Computed values

Task: estimate the SevenNet-0 (machine-learned potential) result for NiSe (Fm-3m) (at 3 GPa).
Answer: average volume per atom 15 Å³/atom
In the lab, NiSe (P63/mmc) at ambient pressure shows a volume of 15.55 Å³/atom (diffraction).

Task: estimate the DFT-r2SCAN result for LaLuTa$_2$O$_8$ (P2, no. 3) (with the lattice vectors of YLuTa$_2$O$_8$).
Answer: average electron effective mass 1.77 m0

Task: estimate the PBE0@PBE result for chalcopyrite silver gallium sulfide (I$\bar{4}$2d, no. 122) ((001) plane strained biaxially by +2%).
Answer: theoretical electronic band gap 2.7 eV
Experimentally, unstrained AgGaS2 (chalcopyrite, I-42d) has a band gap of 2.7 eV (298 K).

Task: estimate the DFT (LDA) result for NiCuAl$_6$ (P$\bar{6}$m2, no. 187) (at p = 3 GPa).
Answer: average volume per atom 14 Å³/atom

Q: What does DFT-PBE give for Ta8C3N5 (Pmm2) (Pmm2 order with 42% unlike pairs)?
A: The electronic DOS in a window of about ±0.4 eV centered on the Fermi energy is 0.346 states/eV per atom and the relative energy vs. the Pmmm ordering with 58% heteroatomic pairs is 7.559 meV atom⁻¹.

Q: What does DFT-PBEsol give for L12 Fe$_3$Ga (+1.5% biaxial strain in (001), no Poisson relaxation)?
A: The mean NN distance is 2.578 Å, the minimum first-shell distance around Ga is 2.578 Å and the distance from Ga to its farthest first-shell neighbor is 2.597 Å.

Q: What does DFT-PBEsol give for Co$_2$PdPtNi$_2$ (P3m1, no. 156) (ε_[0001] = -0.8%, uniaxial)?
A: The magnetization M is 0.9 Bohr magnetons per atom.

Q: What does DFT (LDA) give for MoSbF (P$\bar{6}$m2, no. 187) (with the lattice vectors of MoAsF)?
A: The magnetization M is 0.1 Bohr magnetons per atom.

Q: What does DFT-PBE give for Lu$_3$CuS$_3$Te$_2$ (P$\bar{6}$2m, no. 189) ((10$\bar{1}$0) plane strained biaxially by -3%)?
A: The average electron effective mass is 0.53 m0.

Task: estimate the PET-OMAD-S (machine-learned potential) result for HfSnO$_4$ (Cmmm, no. 65) (ε_[100] = -1.2%, uniaxial) (remark: without LO-TO splitting).
Answer: maximum zone-center phonon frequency (no LO-TO splitting) 761 1/cm

Q: What does SCAN give for LaTeCl (P4/nmm) (-3.6% uniaxial strain along [110])?
A: The hole effective mass (harmonic mean over directions) is 0.404 m0, the strain energy per atom is 12.64 meV atom⁻¹ and the stress along the uniaxial loading direction (positive for tension) is -4.038 GPa.

Q: What does DFT-HSE06 give for InGa2As3 (Imm2)?
A: The theoretical electronic band gap is 0.9 eV.

Q: What does DFT (LDA) give for rutile germanium dioxide (at p = 16 GPa)?
A: The ε$_s$ is 12.
Experiment gives GeO2 (P42/mnm) at ambient pressure a static permittivity of 14.5 (single crystal, in the basal plane, infrared reflectance).

Q: What does PET-OMat-S (machine-learned potential) give for TaZrRuN$_3$ (P$\bar{6}$, no. 174)?
A: The heat of formation is -0.5 eV per atom.

Task: estimate the DFT-HSE06 result for PbHfO2S (P4/mmm).
Answer: theoretical electronic band gap 2.1 eV

Q: What does HSE06@PBE give for MgSn$_3$O$_4$ (P4mm, no. 99)?
A: The theoretical electronic band gap is 1.7 eV.